We ran DFT (PBEsol) on Cd₃Zn₂Se₃STe (space group No. 8) (remark: without LO-TO splitting) and found that its highest optical phonon frequency at Γ is 299 cm⁻¹.

When Ti₁₀CdIn (space group No. 12) ([100] axis strained uniaxially by -3%) is calculated with PET-OMAD-S (machine-learned potential) (remark: doubtful: it relaxed to a cell whose proportions differ from the given one's by over 8%; without LO-TO splitting), the highest optical phonon frequency at Γ is 269 cm⁻¹.

We ran HSEsol on Pd₂B (space group No. 58) (remark: without LO-TO splitting) and found that its highest optical phonon frequency at Γ is 592 cm⁻¹.

When MgBe₂ZnS₄ (space group No. 111) (ε_biax = -1% in the (001) plane) is calculated with DFT (PBEsol) (remark: without LO-TO splitting), the highest optical phonon frequency at Γ is 569 cm⁻¹.

We ran DFT (LDA) on Ge₅Si₂C (space group No. 35) (remark: without LO-TO splitting) and found that its highest optical phonon frequency at Γ is 598 cm⁻¹.

We ran SevenNet-l3i5+D3(BJ) (machine-learned potential) on Cd₂Sn₂As₂BiSb (space group No. 5) ([100] axis strained uniaxially by +2.4%) (remark: without LO-TO splitting) and found that its highest optical phonon frequency at Γ is 195 cm⁻¹.

We ran DFT (PBEsol) on Ta₄CuNiAl₄ (space group No. 38) (remark: without LO-TO splitting) and found that its highest optical phonon frequency at Γ is 353 cm⁻¹.

We ran DFT (PBEsol) on eta-AuSn4 (space group Ccce) (+0.8% biaxial strain in the (001) plane) (remark: without LO-TO splitting) and found that its highest optical phonon frequency at Γ is 137 cm⁻¹.

We ran DFT (PBEsol) on MgFeF₆ (space group No. 148) (ε_biax = +0.8% in the (0001) plane) (remark: without LO-TO splitting) and found that its highest optical phonon frequency at Γ is 614 cm⁻¹.

When Ge₅Si (space group No. 4) is calculated with PET-OMat-S (machine-learned potential) (remark: without LO-TO splitting), the highest optical phonon frequency at Γ is 363 cm⁻¹.

When ZrCu₂Hg (space group No. 225) (keeping the ZrCu₂Zn lattice) is calculated with PET-MAD-S 1.6 (machine-learned potential) (remark: without LO-TO splitting), the highest optical phonon frequency at Γ is 241 cm⁻¹.

We ran PET-OMat-S (machine-learned potential) on BaSr₃Cd₄In₄ (space group No. 6) (remark: without LO-TO splitting) and found that its highest optical phonon frequency at Γ is 130 cm⁻¹.

When Ni4W (space group I4/m) is calculated with DFT (PBEsol) (remark: without LO-TO splitting), the highest optical phonon frequency at Γ is 272 cm⁻¹.

We ran PET-OMat-S (machine-learned potential) on HfNi₆Sn (space group No. 123) (remark: without LO-TO splitting) and found that its highest optical phonon frequency at Γ is 241 cm⁻¹.

We ran hybrid DFT (HSE06) on Cd₃MnSe₄ (space group No. 160) (remark: not the ground state; without LO-TO splitting) and found that its highest optical phonon frequency at Γ is 226 cm⁻¹.

When rocksalt titanium carbide (under uniaxial strain of +1.5% in the [001] direction, other dimensions fixed) is calculated with PET-MAD-S 1.6 (machine-learned potential) (remark: without LO-TO splitting), the highest optical phonon frequency at Γ is 467 cm⁻¹.

When D022 TaPd₃ (ε_biax = +1.5% in the (001) plane) is calculated with EAM (force field) (remark: without LO-TO splitting), the highest optical phonon frequency at Γ is 189 cm⁻¹.

We ran DFT (LDA) on anti-CdI2-type tantalum hemicarbide (remark: without LO-TO splitting) and found that its highest optical phonon frequency at Γ is 685 cm⁻¹.

When Al₅AsSb₄ (space group No. 160) (strained +2.25% in shear between [0001] and [112̄0]) is calculated with MACE-MPA-0 (machine-learned potential) (remark: without LO-TO splitting), the highest optical phonon frequency at Γ is 318 cm⁻¹.

We ran DFT (PBEsol) on Mo₃Ni₂ (space group No. 12) (remark: without LO-TO splitting) and found that its highest optical phonon frequency at Γ is 281 cm⁻¹.

When Ba₃SrHf₂S₈ (space group No. 5) is calculated with hybrid DFT (HSE06) (remark: without LO-TO splitting), the highest optical phonon frequency at Γ is 390 cm⁻¹.

When Ti2Cr (space group Cmcm) (+2.4% uniaxial strain along [010]) is calculated with PET-MAD-S 1.6 (machine-learned potential) (remark: without LO-TO splitting), the highest optical phonon frequency at Γ is 266 cm⁻¹.

When niobium gallium carbide MAX phase (ε_biax = +0.75% in the (0001) plane) is calculated with DFT (PBEsol) (remark: without LO-TO splitting), the highest optical phonon frequency at Γ is 649 cm⁻¹.

We ran PET-MAD-S 1.6 (machine-learned potential) on HgSe (space group R3m) (on the lattice of CdSe) (remark: without LO-TO splitting) and found that its highest optical phonon frequency at Γ is 184 cm⁻¹. In experiments on unstrained HgSe (F-43m), the highest zone-centre phonon is 133 cm⁻¹ (90 K, Raman scattering).

When MnRh₂Al₃ (space group No. 123) (ε_biax = -0.75% in the (001) plane) is calculated with SevenNet-0 (machine-learned potential) (remark: without LO-TO splitting), the highest optical phonon frequency at Γ is 364 cm⁻¹.

When CsBr2 (space group C2/m) is calculated with DFT (r2SCAN) (remark: without LO-TO splitting), the highest optical phonon frequency at Γ is 217 cm⁻¹.

We ran DFT (PBEsol) on ScZnIn₂ (space group No. 123) (remark: without LO-TO splitting) and found that its highest optical phonon frequency at Γ is 236 cm⁻¹.

We ran BEEF-vdW on In3Ga2As4Sb (space group R3m) (+2% biaxial strain in the (0001) plane) (remark: without LO-TO splitting) and found that its highest optical phonon frequency at Γ is 236 cm⁻¹.

We ran MACE-MPA-0 (machine-learned potential) on TiCoPtGa (space group I-4m2) (remark: without LO-TO splitting) and found that its highest optical phonon frequency at Γ is 234 cm⁻¹.

We ran DFT (r2SCAN) on cadmium hafnate (CdHfO₃) (space group No. 148) (ε_biax = +2.4% in the (101̄0) plane) (remark: without LO-TO splitting) and found that its highest optical phonon frequency at Γ is 641 cm⁻¹.

When SnBiF₅ (space group No. 15) is calculated with DFT (PBEsol) (remark: without LO-TO splitting), the highest optical phonon frequency at Γ is 485 cm⁻¹.

When CsKS₂ (space group No. 44) is calculated with DFT (r2SCAN) (remark: without LO-TO splitting), the highest optical phonon frequency at Γ is 481 cm⁻¹.